DFT results

* La$_{2}$S$_{3}$ (C2/c): DFT (r2SCAN) average volume per atom 31.5 A^3/atom; vs measured: La2S3 (Pnma): volume = 25.78 Å³/atom (diffraction)
* Cu2Sb-type AlMnGe, at 15 GPa: PET-OMat-S (machine-learned potential) average volume per atom 13.4 A^3/atom; vs measured: AlMnGe (P4/nmm) at ambient pressure: volume = 15.15 Å³/atom (diffraction)
* VNa$_{2}$KO$_{4}$ (I$\bar{4}$2m): LDA+U average volume per atom 14.0 A^3/atom
* RuHfI$_{6}$ (P$\bar{3}$1m): PET-MAD-S 1.6+D3(BJ) (machine-learned potential) average volume per atom 34.8 A^3/atom
* pseudocubic Si$_{3}$P$_{4}$ (P$\bar{4}$3m): DFT (r2SCAN) average volume per atom 18.7 A^3/atom
* PtPdRh$_{8}$ (P4/m): DFT-PBEsol average volume per atom 13.8 A^3/atom
* LaCu4In (F-43m), -1% biaxial strain in the (001) plane: DFT-PBEsol average volume per atom 16.1 A^3/atom
* Al$_{5}$P$_{4}$As (I$\bar{4}$m2): DFT-PBEsol average volume per atom 20.9 A^3/atom